Benchmark for Th2AlH4 (I4/mcm)

Lattice constant a: calculated: DFT (r2SCAN) 7.643 Å | lab: 7.632 Å (AlTh2H4 type)
Lattice constant c: calculated: DFT (r2SCAN) 6.503 Å | lab: 6.517 Å (powder neutron diffraction)